formula & symmetry & case & method & remark & result & experimental value \\
\hline
MnTiI6 & R3 & - & rev-vdW-DF2 & - & cell volume per atom 34.8 Å^3/atom & - \\
Bi2O2S & I4/mmm & (101) surface, 3.7 Å film & PBE & - & average nearest-neighbor distance 2.280 Å; film thickness (nucleus to nucleus) 2.009 Å; closest atom–atom distance 2.132 Å & - \\
Co3 Ir1 Si4 & R3 & $\mathrm{V_{Ir}}^{0}$ defect, 32-atom cell, chemical potentials of the pure elements & PBE & - & formation energy 1.51 eV & - \\
indium monosulfide & Pnnm & - & PBE & - & cell volume per atom 25.7 Å^3/atom & volume 23.29 Å³/atom (diffraction) \\
LiPdO6Cl & P312 & neutral H interstitial, 27-atom cell & PBE0@PBE & doubtful & computed largest gap near E$_{F}$ 1.903 eV & - \\
C1 Hf1 N1 Ti1 & R3m & $\mathrm{H_{i}}^{0}$ defect, periodic cell with 28 atoms & PBEsol & - & largest displacement of a host atom 0.124 Å & - \\
ordered Mg$_{0.5}$Zn$_{0.5}$O(010) slab & C2/m & film thickness 7.6 Å & rigid-ion Morse (force field) & - & surface energy 1.98 J m⁻² & - \\
Co1 Rh1 & Pmmn & - & SevenNet-0 (machine-learned potential) & - & G$_{Hill}$ 49.82 GPa; modulus of elasticity (Hill average) 136.7 GPa; Hill-averaged Poisson ratio 0.372; speed of sound (longitudinal, polycrystalline) 4.802 km s⁻¹; isotropic aggregate V$_{S}$ 2.169 km s⁻¹; Debye temperature Θ$_{D}$ from the average sound velocity 312.2 K & - \\
Sb6SeTe8 & P1 & - & HSE06@PBE & doubtful: the step to a band edge, which was taken from another method's bands, may not hold here & computed gap between the highest occupied and lowest unoccupied levels 0.078 eV & - \\
Au1 Hf3 Ti1 Zn1 & Cm & - & PBEsol & - & mass density 12.62 g/cc; average nearest-neighbor distance 2.823 Å; cell length a 11.51 Å; lattice parameter b 3.156 Å; c 6.357 Å; β angle of the conventional unit cell 105.4 degrees & - \\
CuSe2 & Pnnm & (010) surface, 6.1 Å film & PBEsol & - & work function φ 5.19 eV & - \\
Pb6 S5 Se1 & P2/m & $\mathrm{In_{Pb}}$ defect (site 1 of 4), 1 of 12 replaced & PBEsol & - & substitutional energy 0.49 eV & - \\
hexagonal palladium silicide & - & - & PBEsol & - & cell length a 6.480 Å; c 3.432 Å & a = 6.496, c = 3.433 Å (Fe2P type) \\
Li2 Na2 Nb3 O12 Ta1 & R3 & - & PBE & doubtful: it includes the strain energy of another functional's geometry & mixing energy relative to NaLiNb$_{2}$O$_{6}$ and NaLiTa$_{2}$O$_{6}$ in the R3 structure 1.423 meV/atom & - \\
Al3 Ga1 Li4 O8 & P1 & - & PBEsol & - & cell volume per atom 10.3 Å^3/atom & - \\
SnGe2C3 & Imm2 & (010) surface, 15.0 Å film, hydrogen-capped & PBEsol & - & conduction band minimum below the vacuum level 2.73 eV & - \\
In2Ga2As3Sb & Pmm2 & - & LDA & - & formation enthalpy -0.19 eV/atom & - \\
Ge7C & P-43m & - & MACE-MPA-0 (machine-learned potential) & - & formation enthalpy 0.26 eV/atom & - \\
Al1 Ga2 In5 P3 Sb5 & Pm & - & PBEsol & - & cell volume per atom 28.8 Å^3/atom & - \\
Ga1 Mn1 & - & slab cut parallel to the (110) plane, ~9 Å thick ({100} of the parent cubic lattice), outermost Ga replaced by Sn & PBEsol & - & computed energy band gap 0.00 eV & - \\
magnesium silicon phosphide & Pna2$_{1}$ & - & PBEsol & - & cell volume per atom 20.8 Å^3/atom & MgSiP2 (I-42d): volume 20.65 Å³/atom (diffraction) \\
Co1 Ni2(0001) slab & P$\bar{3}$m1 & film thickness 18.0 Å & vdW-DF & - & work function φ 4.59 eV & - \\
C3 Ta2 V1 & I4/mmm & - & PBEsol & - & formation enthalpy -0.59 eV/atom & - \\
Mo1 O3 S6 W2 & Cmmm & - & PBEsol & - & cell volume per atom 22.6 Å^3/atom & - \\